DFT results

Q: What does HSE06+D3 give for ordered Ga₀.₈₇₅Al₀.₁₂₅S (P3m1)?
A: The a is 3.578 angstrom, the unit-cell parameter c is 31.77 angstrom, the mass per unit volume is 3.637 g/cc, the mean nearest-neighbor separation is 2.324 angstrom, the minimum distance from Al to its nearest neighbors is 2.306 angstrom and the d_max from Al to its first coordination shell is 2.505 angstrom.

Task: estimate the GGA-PBEsol result for vanadium(IV) telluride (VTe₂) (Pnnm) (lattice fixed to that of MnTe₂).
Answer: mean nearest-neighbor separation 2.523 angstrom and average V-site bond length (6 nearest neighbors) 2.568 angstrom

Task: estimate the PET-MAD-S 1.6+D3(BJ) (machine-learned potential) result for LaTaN₂O (Fmmm) (biaxially strained by -1.5% in the (001) plane).
Answer: average volume per atom 12.7 A^3/atom

Q: What does r²SCAN give for Mo₂TiSiC₄ (P3m1)?
A: The mass per unit volume is 5.376 g/cc, the mean nearest-neighbor separation is 1.949 angstrom, the a is 3.210 angstrom, the unit-cell parameter c is 10.93 angstrom and the average Mo-site bond length (4 nearest neighbors) is 2.024 angstrom.

Task: estimate the HSE result for Zn₅MnPt₆ intermetallic (Immm) (remark: not the ground state).
Answer: heat of formation -0.74 eV/atom

Task: estimate the RPA@PBEsol result for HfZr2Cu (P4/mmm) (remark: doubtful: it includes the strain energy of another functional's geometry).
Answer: heat of formation -0.10 eV/atom

Task: estimate the HSE result for Hg₃SbI₃ (Pm).
Answer: computed bandgap energy 0.97 eV

Task: estimate the HSE result for ordered Al₀.₅Ga₀.₅ (R-3m).
Answer: computed bandgap energy 0.00 eV

Q: What does TASK give for calcium thioaluminate (CaAl₂S₄) (I422) (under uniaxial strain of +1.6% in the [100] direction, other dimensions fixed) (remark: doubtful)?
A: The reciprocal of the direction-averaged inverse hole effective mass is 1.180 m_e.

Q: What does vdW-DF-cx give for CuAsO₄ (C2/m) (remark: doubtful: it relaxed to a cell whose proportions differ from the given one's by over 8%)?
A: The heat of formation is -0.82 eV/atom.

Task: estimate the MS0 result for Mn₂Zr₂CGe₂ (I4/mmm).
Answer: computed bandgap energy 0.00 eV

Q: What does r²SCAN give for C₆H₁₂N₃OP (R3m) (under an applied pressure of 2 GPa)?
A: The average electron effective mass is 0.96 m_e.

Task: estimate the r²SCAN result for Cu2ZnGeS2Se2 (Fmm2).
Answer: computed bandgap energy 0.40 eV
Experimentally, Cu2ZnGeS2Se2 (alloy, I-4) has a band gap of 1.69 eV (film, external quantum efficiency edge).

Q: What does HSE give for the calcium manganese oxide CaMn₂O₅ (Pmmn)?
A: The computed bandgap energy is 1.50 eV.

Task: estimate the r2SCAN+D3(BJ)-ATM result for SC16 GaAs (Pa-3) (+0.8% biaxial strain in the (001) plane).
Answer: strain energy Es 1.218 meV per atom and mean biaxial stress (tension positive) 1.190 GPa

Task: estimate the vdW-DF2 result for ordered Si₀.₃₇₅Ge₀.₆₂₅O₂ (P1) (under an applied pressure of 6 GPa).
Answer: average electron effective mass 0.45 m_e

Task: estimate the GGA-PBEsol result for the samarium titanium aluminum nitride SmTi₂AlN (P4/mmm).
Answer: density of electronic states g(E) within roughly 0.2 eV on either side of the Fermi level 1.875 states/eV per atom, spin polarization near the Fermi level 59.84 % and maximum site-projected spin moment 5.276 μ_B

Q: What does HSE give for Mg8SeTe7 (Fmm2) (+0.75% biaxial strain in the (100) plane)?
A: The computed bandgap energy is 3.05 eV.

Q: What does PBEsol+DMFT give for the gold nickel vanadium sulfide AuNi₂VS₄ (P-42m)?
A: The largest long-lived d-shell local moment in the paramagnetic state is 0.399 μ_B, the instantaneous d-shell moment (maximum over sites) is 1.772 μ_B and the QP mass enhancement is 1.805.

Q: What does DFT-LDA give for Cr₂Ni₂AgAu₃ intermetallic (Fmmm) (lattice fixed to that of Cr₂Pd₂AgAu₃)?
A: The density of electronic states g(E) within roughly 0.2 eV on either side of the Fermi level is 0.814 states/eV per atom, the spin polarization near the Fermi level is 74.96 % and the maximum site-projected spin moment is 3.532 μ_B.

Task: estimate the PET-OMat-S (machine-learned potential) result for the hafnium osmium palladium phosphide Hf₂OsPdP₂ (P-4m2) (remark: without LO-TO splitting).
Answer: top zone-centre optical mode 283 cm⁻¹

Task: estimate the mBEEF result for the hafnium palladium nickel silicide HfPdNi₂Si₄ (Pm) (remark: doubtful: it includes the strain energy of another functional's geometry).
Answer: heat of formation -0.41 eV/atom

Task: estimate the EAM (force field) result for Fe₂Co₅ intermetallic (Immm).
Answer: lowest Γ-point phonon frequency excluding acoustic modes (imaginary reported as negative) 48.69 cm⁻¹

Task: estimate the SevenNet-0 (machine-learned potential) result for ordered Ge₀.₅Si₃.₅C (R3m) (biaxially strained by -1% in the (11-20) plane).
Answer: average volume per atom 16.1 A^3/atom